Simulation summary

## CaO6SnSrTi (Pmmm, No. 47), at 7.5 gigapascals
GGA-PBEsol results
lattice parameter along the a axis: 3.912 angstrom
b-axis length: 5.508 angstrom
unit cell dimension c: 5.524 angstrom
density: 5.443 g/cc
nearest-neighbor distance averaged over all atoms: 2.090 angstrom
shortest Sr–X distance (X in the first shell): 2.754 angstrom

## Ni4B3 (C2/c), +2% biaxial strain in the (001) plane
LDA results
lattice parameter along the a axis: 6.386 angstrom
b-axis length: 4.884 angstrom
unit cell dimension c: 7.574 angstrom
density: 7.688 g/cc
nearest-neighbor distance averaged over all atoms: 1.955 angstrom
shortest Ni–X distance (X in the first shell): 2.004 angstrom
experiment: Ni4B3 (C2/c): a = 6.428, b = 4.88, c = 7.819 Å (crystal structure refinement, on the paper's own axes); unstrained Ni4B3 (monoclinic, C2/c): density 7.43 g/cm³ (theoretical density)

## As2GaIn (P3m1, No. 156)
GGA-PBEsol results
lattice parameter along the a axis: 4.147 angstrom
unit cell dimension c: 6.851 angstrom
density: 5.441 g/cc
nearest-neighbor distance averaged over all atoms: 2.509 angstrom
shortest In–X distance (X in the first shell): 2.586 angstrom
longest In bond length in the first coordination shell: 2.634 angstrom

## PtPdSi2 (Pmn21), +2% biaxial strain in the (010) plane
r²SCAN results
lattice parameter along the a axis: 3.635 angstrom
b-axis length: 5.496 angstrom
unit cell dimension c: 6.135 angstrom
density: 9.692 g/cc
nearest-neighbor distance averaged over all atoms: 2.425 angstrom
shortest Pd–X distance (X in the first shell): 2.412 angstrom

## C2SiZr (R3m, No. 160)
GGA-PBE results
lattice parameter along the a axis: 3.314 angstrom
unit cell dimension c: 16.98 angstrom
density: 4.419 g/cc
nearest-neighbor distance averaged over all atoms: 1.983 angstrom
shortest C–X distance (X in the first shell): 1.904 angstrom
longest C bond length in the first coordination shell: 2.260 angstrom

## FeNiPdPt (Pmmm, No. 47), -3.6% equibiaxial strain in (001)
GGA-PBE results
lattice parameter along the a axis: 3.541 angstrom
b-axis length: 3.705 angstrom
unit cell dimension c: 4.022 angstrom
density: 13.09 g/cc
nearest-neighbor distance averaged over all atoms: 2.562 angstrom
shortest Pd–X distance (X in the first shell): 2.562 angstrom

## CrMoN2 (P-3m1, No. 164), -1.5% equibiaxial strain in (0001)
GGA-PBE results
remark: doubtful
lattice parameter along the a axis: 2.753 angstrom
unit cell dimension c: 5.441 angstrom
density: 8.181 g/cc
nearest-neighbor distance averaged over all atoms: 2.061 angstrom
shortest N–X distance (X in the first shell): 2.028 angstrom
longest N bond length in the first coordination shell: 2.159 angstrom

## Zn4Sn2SiGeO12 (R3)
GGA-PBE results
lattice parameter along the a axis: 5.168 angstrom
unit cell dimension c: 27.21 angstrom
density: 6.268 g/cc
nearest-neighbor distance averaged over all atoms: 1.924 angstrom

## D022 VNi3 (I4/mmm)
GGA-PBEsol results
lattice parameter along the a axis: 3.479 angstrom
unit cell dimension c: 7.113 angstrom
density: 8.758 g/cc
nearest-neighbor distance averaged over all atoms: 2.460 angstrom
experiment: a = 3.542, c = 7.173 Å (D022)

## Cr6Li2NaO12 (P-3, No. 147)
PBE+U results
lattice parameter along the a axis: 9.057 angstrom
unit cell dimension c: 2.961 angstrom

## Mg2Zn3O5 (R3m)
GGA-PBE results
lattice parameter along the a axis: 3.268 angstrom
unit cell dimension c: 39.79 angstrom
density: 4.396 g/cc
nearest-neighbor distance averaged over all atoms: 1.992 angstrom
shortest Mg–X distance (X in the first shell): 1.985 angstrom
longest Mg bond length in the first coordination shell: 1.993 angstrom

## SnGe4SSe4 (C2/m)
GGA-PBEsol results
lattice parameter along the a axis: 13.11 angstrom
b-axis length: 3.952 angstrom
unit cell dimension c: 9.710 angstrom
density: 5.742 g/cc
nearest-neighbor distance averaged over all atoms: 2.733 angstrom
interaxial angle β in the conventional cell: 119.5 deg

## TiTaSi4 (Amm2), +0.5% uniaxial strain along [010]
GGA-PBEsol results
lattice parameter along the a axis: 3.568 angstrom
b-axis length: 3.545 angstrom
unit cell dimension c: 13.55 angstrom
density: 6.610 g/cc
nearest-neighbor distance averaged over all atoms: 2.505 angstrom
shortest Ta–X distance (X in the first shell): 2.611 angstrom

## Se5Te (C2, No. 5), +2.4% equibiaxial strain in (001)
PBE+D3(BJ) results
lattice parameter along the a axis: 14.48 angstrom
b-axis length: 8.375 angstrom
unit cell dimension c: 5.201 angstrom
density: 5.501 g/cc
nearest-neighbor distance averaged over all atoms: 2.477 angstrom
shortest Te–X distance (X in the first shell): 2.611 angstrom

## Ba2O6SnTi (P4/mmm, No. 123), +3% equibiaxial strain in (001)
GGA-PBE results
lattice parameter along the a axis: 5.977 angstrom
unit cell dimension c: 4.047 angstrom
density: 6.170 g/cc
nearest-neighbor distance averaged over all atoms: 2.216 angstrom
shortest Ti–X distance (X in the first shell): 2.024 angstrom
longest Ti bond length in the first coordination shell: 2.054 angstrom

## Ga6InSb7 (R3m, No. 160), +2% axial strain in the [11-20] direction
GGA-PBE results
lattice parameter along the a axis: 4.444 angstrom
unit cell dimension c: 75.76 angstrom
density: 5.260 g/cc
nearest-neighbor distance averaged over all atoms: 2.703 angstrom
shortest Ga–X distance (X in the first shell): 2.689 angstrom
longest Ga bond length in the first coordination shell: 2.728 angstrom

## Se (P3_121, No. 152), -3% equibiaxial strain in (0001)
PBE+D3(BJ) results
lattice parameter along the a axis: 3.938 angstrom
unit cell dimension c: 5.226 angstrom
density: 5.606 g/cc
nearest-neighbor distance averaged over all atoms: 2.461 angstrom
shortest Se–X distance (X in the first shell): 2.461 angstrom
longest Se bond length in the first coordination shell: 2.461 angstrom
experiment: unstrained Se (grey, P3121): density 4810 kg/m³; unstrained Se (trigonal chain structure, P3121): a = 4.368, c = 4.958 Å (x-ray diffraction)

## delafossite CuInO2 (R-3m), -1% biaxial strain in the (0001) plane
GGA-PBE results
lattice parameter along the a axis: 3.314 angstrom
unit cell dimension c: 17.58 angstrom
density: 6.265 g/cc
nearest-neighbor distance averaged over all atoms: 1.937 angstrom
shortest In–X distance (X in the first shell): 2.197 angstrom
longest In bond length in the first coordination shell: 2.197 angstrom
experiment: unstrained CuInO2 (delafossite, R-3m): a = 3.292, c = 17.388 Å

## β-Ag2Te (P2_1/c, No. 14)
r²SCAN results
lattice parameter along the a axis: 7.992 angstrom
b-axis length: 4.499 angstrom
unit cell dimension c: 9.056 angstrom
density: 8.245 g/cc
nearest-neighbor distance averaged over all atoms: 2.865 angstrom
interaxial angle β in the conventional cell: 121.9 deg
experiment: a = 8.162, b = 4.467, c = 8.973 Å (monoclinic beta phase, P21/c setting, on the paper's own axes), density 8.4 g/cm³ (hessite)

## Ge4SSe3 (Pm)
rVV10 results
lattice parameter along the a axis: 4.507 angstrom
b-axis length: 3.889 angstrom
unit cell dimension c: 11.13 angstrom
density: 4.763 g/cc
nearest-neighbor distance averaged over all atoms: 2.569 angstrom
interaxial angle β in the conventional cell: 90.41 deg

## O4SiSn (Cmmm, No. 65), -0.8% equibiaxial strain in (100)
GGA-PBE results
lattice parameter along the a axis: 6.351 angstrom
b-axis length: 6.455 angstrom
unit cell dimension c: 2.956 angstrom
density: 5.776 g/cc
nearest-neighbor distance averaged over all atoms: 1.851 angstrom
shortest Sn–X distance (X in the first shell): 2.034 angstrom

## MoNbO8V (Cm, No. 8), +2% axial strain in the [001] direction
r²SCAN results
lattice parameter along the a axis: 19.93 angstrom
b-axis length: 3.721 angstrom
unit cell dimension c: 4.041 angstrom
density: 4.075 g/cc
nearest-neighbor distance averaged over all atoms: 1.776 angstrom
shortest V–X distance (X in the first shell): 1.604 angstrom

## GaLi2SbZn2 (Pm, No. 6), -2.4% equibiaxial strain in (001)
GGA-PBE results
lattice parameter along the a axis: 7.535 angstrom
b-axis length: 4.307 angstrom
unit cell dimension c: 9.904 angstrom
density: 5.210 g/cc
nearest-neighbor distance averaged over all atoms: 2.602 angstrom
shortest Zn–X distance (X in the first shell): 2.461 angstrom

## HgCdS2 (P63mc)
GGA-PBEsol results
lattice parameter along the a axis: 4.148 angstrom
unit cell dimension c: 13.51 angstrom
density: 6.221 g/cc
nearest-neighbor distance averaged over all atoms: 2.534 angstrom
shortest S–X distance (X in the first shell): 2.529 angstrom
longest S bond length in the first coordination shell: 2.549 angstrom

## Mg3P2 (Pn-3m)
GGA-PBEsol results
lattice parameter along the a axis: 5.982 angstrom
density: 2.092 g/cc
nearest-neighbor distance averaged over all atoms: 2.590 angstrom
experiment: a = 5.92 Å (diffraction); Mg3P2 (cubic, anti-Mn2O3 type, Ia-3): density 2.06 g/cm³

## In2SSe2 (P-3m1, No. 164), +2% equibiaxial strain in (0001)
r2SCAN+D3(BJ) results
lattice parameter along the a axis: 3.983 angstrom
unit cell dimension c: 9.262 angstrom
density: 5.477 g/cc
nearest-neighbor distance averaged over all atoms: 2.693 angstrom
shortest In–X distance (X in the first shell): 2.644 angstrom
longest In bond length in the first coordination shell: 2.887 angstrom

## C5Nb3Ta2 (Immm, No. 71)
r²SCAN results
lattice parameter along the a axis: 3.162 angstrom
b-axis length: 4.481 angstrom
unit cell dimension c: 15.82 angstrom
density: 10.38 g/cc
nearest-neighbor distance averaged over all atoms: 2.232 angstrom
shortest Ta–X distance (X in the first shell): 2.221 angstrom

## Ga3InN4 (P3m1, No. 156), -2.4% axial strain in the [0001] direction
GGA-PBE results
lattice parameter along the a axis: 3.323 angstrom
unit cell dimension c: 21.15 angstrom
density: 6.242 g/cc
nearest-neighbor distance averaged over all atoms: 1.968 angstrom
shortest Ga–X distance (X in the first shell): 1.927 angstrom
longest Ga bond length in the first coordination shell: 2.006 angstrom

## FeCo2Ni (P4/mmm), +2.4% biaxial strain in the (001) plane
GGA-PBEsol results
lattice parameter along the a axis: 2.503 angstrom
unit cell dimension c: 6.874 angstrom
density: 8.960 g/cc
nearest-neighbor distance averaged over all atoms: 2.459 angstrom
shortest Fe–X distance (X in the first shell): 2.483 angstrom
longest Fe bond length in the first coordination shell: 2.503 angstrom

## Y-123 (Ba2Cu3O7Y), -1% axial strain in the [100] direction
GGA-PBEsol results
lattice parameter along the a axis: 3.767 angstrom
b-axis length: 3.891 angstrom
unit cell dimension c: 11.57 angstrom
density: 6.524 g/cc
nearest-neighbor distance averaged over all atoms: 2.070 angstrom
shortest Ba–X distance (X in the first shell): 2.719 angstrom
experiment: Ba2Cu3O7Y (Pmmm): a = 3.812, b = 3.881, c = 11.63 Å (diffraction, on the paper's own axes); unstrained Ba2Cu3O7Y (Pmmm): density 6.38 g/cm³ (theoretical (fully dense) density)

## Al2Co2Ti (I4mm, No. 107)
GGA-PBEsol results
lattice parameter along the a axis: 2.805 angstrom
unit cell dimension c: 15.81 angstrom
density: 5.863 g/cc
nearest-neighbor distance averaged over all atoms: 2.464 angstrom
shortest Ti–X distance (X in the first shell): 2.508 angstrom
longest Ti bond length in the first coordination shell: 3.009 angstrom

## C5Nb2TaW3 (Cm, No. 8), -2% equibiaxial strain in (010)
r²SCAN results
lattice parameter along the a axis: 5.310 angstrom
b-axis length: 9.540 angstrom
unit cell dimension c: 5.261 angstrom
density: 12.99 g/cc
nearest-neighbor distance averaged over all atoms: 2.119 angstrom
shortest C–X distance (X in the first shell): 2.053 angstrom